Formula; Space group; Theory; Result; expt.
MgCdS2; P4/mmm; r²SCAN; "density ρ 4.355 g/cc; mean NN distance 2.674 angstrom; lattice parameter a 3.782 angstrom; c-axis length 5.355 angstrom; ⟨d⟩ from the Mg site to its 6 NNs 2.675 angstrom"; -
SrAl; I4/mmm; r²SCAN; "density ρ 3.119 g/cc; mean NN distance 3.099 angstrom; lattice parameter a 7.359 angstrom; c-axis length 9.014 angstrom; mean first-shell distance ⟨R⟩ for the Sr site 3.583 angstrom"; SrAl (phase not stated): density 2.782 g/cm³ (X-ray density)
Be2Zn3S5; R3m; r²SCAN; "density ρ 3.548 g/cc; mean NN distance 2.207 angstrom; lattice parameter a 3.662 angstrom; c-axis length 45.27 angstrom; ⟨d⟩ from the Be site to its 4 NNs 2.184 angstrom"; -
NiPtAl2; P4/mmm; r²SCAN; "density ρ 9.680 g/cc; mean NN distance 2.586 angstrom; lattice parameter a 4.060 angstrom; c-axis length 3.202 angstrom; ⟨d⟩ from the Ni site to its 8 NNs 2.586 angstrom"; -
CsZnAgSe2; Cmme; r²SCAN; "density ρ 5.235 g/cc; mean NN distance 2.735 angstrom; lattice parameter a 6.180 angstrom; unit cell dimension b 14.24 angstrom; c-axis length 6.690 angstrom; mean nearest-neighbour (NN) distance of zinc for a coordination number of 4 2.497 angstrom"; -
aurous bromide; I4_1/amd; r²SCAN; "density ρ 7.818 g/cc; lattice parameter a 7.155 angstrom; c-axis length 9.188 angstrom"; "a = 6.94, c = 9.252 Å (diffraction); AuBr (tetragonal): density 8.2 g/cm³ (298 K)"
indium orthovanadate; I4_1/a; r²SCAN; "density ρ 5.810 g/cc; mean NN distance 1.811 angstrom; lattice parameter a 4.898 angstrom; c-axis length 10.95 angstrom; ⟨d⟩ from the In site to its 8 NNs 2.283 angstrom"; InVO4 (phase not stated): density 4.61 g/cm³ (crystalline phase)
TiV3NiZn; I4/mmm; r²SCAN; "density ρ 6.749 g/cc; mean NN distance 2.562 angstrom; lattice parameter a 3.631 angstrom; c-axis length 24.25 angstrom; mean nearest-neighbour (NN) distance of titanium for a coordination number of 12 2.653 angstrom; mean nearest-neighbour (NN) distance of vanadium for a coordination number of 12 2.689 angstrom"; -